First-principles data

Within DFT (r2SCAN), W (Im-3m) is found to have a density of states within about 0.2 eV of the Fermi energy of 0.392 states/eV per atom and an average electron speed at the Fermi level of 8.542 10⁵ m/s. Within DFT (r2SCAN), a freestanding sheet of HfZrSe<sub>4</sub> is found to have a calculated E<sub>g</sub> (direct) of 0.727 eV. Pd (Fm-3m) was studied in optB86b-vdW, where its bulk modulus equals 189 GPa. Measurements on Pd (Fm-3m) find a bulk modulus of 176 GPa (cast). cubic Si (Pm-3m, no. 221) was studied in PET-OMAD-S (machine-learned potential), where its volume per atom equals 15.8 Å³ per atom. In experiments on Si (Fd-3m), the volume is 20.02 Å³/atom (diffraction). orthorhombic SnSi<sub>2</sub>Ge<sub>3</sub> (Imm2, no. 44) ([001] axis strained uniaxially by -1%) was studied in DFT (r2SCAN) (remark: without LO-TO splitting), where its highest-frequency Γ mode without LO–TO splitting equals 407 cm⁻¹. Within DFT (LDA), PbSrHf2O6 (Fm-3m) is found to have a crystallographic density D<sub>x</sub> of 9.200 g/cc, an average nearest-neighbour interatomic distance of 2.204 Å, a unit-cell parameter a of 8.143 Å and an average distance from the Hf site to its 6 nearest neighbors of 2.036 Å. 2H delafossite CuGaO<sub>2</sub> (+3% equibiaxial strain in (0001), other strain components zero) was studied in PET-OMAD-S+D3(BJ) (machine-learned potential) (remark: without LO-TO splitting), where its highest-frequency Γ mode without LO–TO splitting equals 722 cm⁻¹. As measured, unstrained CuGaO2 (rhombohedral delafossite, R-3m) has a highest zone-centre phonon of 729 cm⁻¹ (Raman spectroscopy). rhombohedral CoZnO<sub>2</sub> (R-3m, no. 166) (relaxed from R-3m) was studied in rigid-ion Morse (force field) (remark: not the ground state), where its ΔE (vs. P3m1 phase) equals -66.45 meV atom⁻¹. cubic SnMg (Fm-3m, no. 225) was studied in SCAN, where its density of states within about 0.2 eV of the Fermi energy equals 0.575 states/eV per atom and its average electron speed at the Fermi level equals 10.31 10⁵ m/s. Within SevenNet-l3i5 (machine-learned potential), monoclinic ZrWO<sub>4</sub> (Pc, no. 7) is found to have a lowest zone-center optical phonon frequency (negative if imaginary) of 87.58 cm⁻¹. Within DFT-PBEsol, monoclinic SnWO<sub>5</sub> (Cm, no. 8) (under biaxial strain of -0.75% in the (001) plane) (remark: doubtful) is found to have a harmonic average of the effective mass of holes over crystal directions of 5.578 m_e. orthorhombic NiCrO<sub>4</sub> (Pnma, no. 62) was studied in DFT-PBEsol (remark: doubtful), where its magnetization M equals 0.33 μ_B/atom. rock-salt YSb (Fm-3m) was studied in PW91, where its volume per atom equals 29.8 Å³ per atom. In experiments on it, the volume is 29.28 Å³/atom (diffraction). orthorhombic SiC (Pmm2, no. 25) was studied in DFT-PBEsol, where its longest Si bond length in the first coordination shell equals 2.463 Å. A freestanding sheet of NbS<sub>2</sub> was studied in DFT-PBEsol, where its work function Φ equals 5.36 eV. monoclinic SnGe<sub>3</sub>Te<sub>4</sub> (C2/m, no. 12) ([001] axis strained uniaxially by -1.6%) was studied in DFT-PBEsol, where its longest Ge bond length in the first coordination shell equals 2.985 Å and its strain averaged over the two transverse directions equals 0.444 %. orthorhombic Ge<sub>3</sub>SO<sub>6</sub> (Cmcm, no. 63) was studied in rev-vdW-DF2, where its longest Ge bond length in the first coordination shell equals 2.246 Å. rhombohedral Ba<sub>2</sub>BiTaO<sub>6</sub> (R-3, no. 148) (+2% equibiaxial strain in (0001), other strain components zero) was studied in DFT-PBE, where its average nearest-neighbour interatomic distance equals 2.224 Å, its shortest bond length from O to its first coordination sphere equals 2.031 Å and its longest O bond length in the first coordination shell equals 2.031 Å. tetragonal PbAl<sub>2</sub>HfO<sub>6</sub> (P4/mmm, no. 123) was studied in DFT-PBE, where its CBM effective mass equals 0.50 m_e. Within DFT-PBEsol, rhombohedral CoNiAl<sub>3</sub> (R3m, no. 160) (under biaxial strain of -3% in the (0001) plane) is found to have a density of states within about 0.2 eV of the Fermi energy of 0.869 states/eV per atom, a spin polarization P close to the Fermi level of -43.39 %, a maximum local spin moment of 1.142 Bohr magnetons, an E(ε) − E(0) of 13.01 meV atom⁻¹ and a mean biaxial stress (tension positive) of -5.850 GPa. trigonal Ga<sub>2</sub>InN<sub>3</sub> (P-3m1, no. 164) (uniaxially strained by +2% along [11-20], zero transverse strain) was studied in GFN1-xTB (tight binding), where its E(ε) − E(0) equals 2.986 meV atom⁻¹ and its uniaxial normal stress (compression negative) equals 3.868 GPa. trigonal YScV<sub>2</sub>O<sub>6</sub> (P-3m1, no. 164) (in the ferromagnetic phase) was studied in WC, where its density of states within about 0.2 eV of the Fermi energy equals 0.320 states/eV per atom, its spin polarization P close to the Fermi level equals 49.22 % and its maximum local spin moment equals 1.306 Bohr magnetons. tetragonal In<sub>2</sub>O<sub>2</sub>Te (I4/mmm, no. 139) was studied in MACE-MPA-0 (machine-learned potential), where its volume per atom equals 18.0 Å³ per atom. Within AM05, La2RuAlO6 (I4/m) (+2.4% uniaxial strain along [001]) is found to have a density of states within about 0.2 eV of the Fermi energy of 0.466 states/eV per atom, a spin polarization P close to the Fermi level of -86.29 % and a maximum local spin moment of 0.701 Bohr magnetons. trigonal Ba<sub>3</sub>SnTa<sub>2</sub>O<sub>9</sub> (P-3m1, no. 164) was studied in HSE06@PBE, where its calculated E<sub>g</sub> (direct) equals 2.670 eV. Within DFT-PBE, LiAlTe2 (I-42d) is found to have a volume per atom of 30.7 Å³ per atom. Within MS2, orthorhombic Mg<sub>3</sub>SnSe<sub>2</sub>Te<sub>2</sub> (Pmmm, no. 47) is found to have a density of states within about 0.2 eV of the Fermi energy of 0.065 states/eV per atom. Within PBE+rVV10L, cubic HgHF (F-43m, no. 216) is found to have a harmonic average of the effective mass of holes over crystal directions of 0.839 m_e. orthorhombic Cu<sub>3</sub>In<sub>3</sub>Sb<sub>2</sub> (Pmm2, no. 25) was studied in MACE-MPA-0 (machine-learned potential), where its lowest zone-center optical phonon frequency (negative if imaginary) equals 30.45 cm⁻¹. BaSrMnSnO6 (P3m1) was studied in DFT (r2SCAN), where its magnetization M equals 0.30 μ_B/atom. Within PET-OMat-S (machine-learned potential), hexagonal TiMoN<sub>2</sub> (P-6, no. 174) ([11-20] axis strained uniaxially by -1%) is found to have an E(ε) − E(0) of 1.031 meV atom⁻¹ and a uniaxial normal stress (compression negative) of -3.193 GPa. A freestanding sheet of InS (+1.6% in-plane uniaxial strain perpendicular to the shortest lattice vector) was studied in DFT (LDA), where its CBM effective mass equals 0.22 m_e.